Crystal, Space group, Case, Method, Remark, Result, observed
low-cristobalite AlPO4, "C2221, no. 20", -, OFR2, -, average volume per atom 14 A^3/atom, "AlPO4 (P3221): volume 12.88 Å³/atom (298 K, diffraction)"
rhombohedral YGaH6, "R-3m, no. 166", -, r2SCAN, -, electronic density of states near the Fermi level (within about 0.2 eV) 0.068 states/eV per atom, -
NiAl4Ge, P4/mmm, -, PBEsol, -, K_0 95 GPa, -
tetragonal SrAg2S2, "I4/mmm, no. 139", -, PBEsol, -, m_e* 0.14 m_e, -
orthorhombic Ag2GeO3, "P212121, no. 19", -, HSE06, -, average volume per atom 15 A^3/atom, -
hexagonal Sr2PdGa3, "P-6m2, no. 187", -, MS-PBEl, -, E_form -0.6 eV/atom, -
trigonal RbZnGaBr6, "P312, no. 149", -, PET-OMAD-S (machine-learned potential), -, minimum optical phonon frequency ω_min at the Γ point (imaginary modes negative) 45.36 cm^-1, -
monoclinic ZrFePt2, "C2/m, no. 12", -, HSE06, -, electronic density of states near the Fermi level (within about 0.4 eV) 0.402 states/eV per atom; spin polarization around the Fermi energy -21.18 %; max. atomic spin moment m_s 3.198 μB, -
ZnGeO3 ilmenite, -, -, PBEsol, -, E_form -1.7 eV/atom, -
HfNbCAl, P63mc, -, MS2, -, electronic density of states near the Fermi level (within about 0.2 eV) 0.291 states/eV per atom, -
tetragonal RuPt2Zn, "I-4m2, no. 119", -, PET-OMat-S (machine-learned potential), without LO-TO splitting, highest-frequency Γ mode without LO–TO splitting 215 cm^-1, -
tetragonal Cs2MgPbSe4, "I-42m, no. 121", -, HSE06, -, calculated E_g 2.1 eV, -
rhombohedral Nb2Ru3Sn2, "R3m, no. 160", -, r2SCAN, doubtful: the gap is so narrow that the bands may be inverted, hole effective mass m_h* harmonically averaged over directions 0.969 m_e, -
rhombohedral BaSnO3, "R-3c, no. 167", -, MACE-MPA-0 (machine-learned potential), -, average volume per atom 15 A^3/atom, BaSnO3 (Pm-3m): volume 13.87 Å³/atom (diffraction)
cubic Rb4ClBr3, "Pm-3m, no. 221", +1.2% [110] uniaxial strain, PBEsol+D3(BJ), -, minimum optical phonon frequency ω_min at the Γ point (imaginary modes negative) 29.13 cm^-1, -
rhombohedral KScTe2, "R-3m, no. 166", -, HISS, -, calculated E_g 2.0 eV, -